formula	symmetry	system	experiment	theory	remark	highest-frequency Γ mode without LO–TO splitting [cm^-1]
double perovskite cesium silver indium bromide	Fm-3m, no. 225	at 4.5 GPa	-	GGA-PBE	without LO-TO splitting	202
HfSiO4 (hafnium silicate)	Cmmm, no. 65	+1.2% biaxial strain in the (100) plane	unstrained HfSiO4 (I41/amd): highest zone-centre phonon = 1022 cm⁻¹ (powder, Raman spectroscopy)	GGA-PBE	without LO-TO splitting	814
paraelectric lithium tantalate	-	-	-	SevenNet-l3i5 (machine-learned potential)	without LO-TO splitting	886
alpha-titanium	P63/mmc, no. 194	-	-	DFT-LDA	without LO-TO splitting	210
BiAgCl4	-	two-dimensional structure	-	GGA-PBEsol	without LO-TO splitting	240
B4N3P	Pmm2, no. 25	-	-	PBE+D3(BJ)	without LO-TO splitting	1533
GaAl2NP2	P3m1, no. 156	at 1.5 GPa	-	PET-OMAD-S+D3(BJ) (machine-learned potential)	without LO-TO splitting	695
Cu4CdMnSi2Se8	Pm, no. 6	-	-	PET-OMat-S+D3(BJ) (machine-learned potential)	without LO-TO splitting	413
MoZrLi2O6	R3, no. 146	-	-	PET-OMat-S (machine-learned potential)	without LO-TO splitting	819
AgScC2	P4/nmm, no. 129	-	-	PET-MAD-S 1.6 (machine-learned potential)	without LO-TO splitting	1504
In6P5As	C222	-2.4% biaxial strain in the (001) plane	-	r2SCAN meta-GGA	without LO-TO splitting	342
GeHf5N8	Pm	-	-	PET-OMAD-S+D3(BJ) (machine-learned potential)	without LO-TO splitting	886
MnCoF2Cl2	Cmmm	-	-	GGA-PBEsol	without LO-TO splitting	392
WSe2 (tungsten diselenide)	-	two-dimensional structure	-	GGA-PBE	without LO-TO splitting	292
ordered Sn0.5Ge0.5O2	Cmmm, no. 65	+1% biaxial strain in the (001) plane	-	SevenNet-l3i5 (machine-learned potential)	without LO-TO splitting	735
VZn4N4	P-43m, no. 215	-	-	MACE-MPA-0 (machine-learned potential)	without LO-TO splitting	539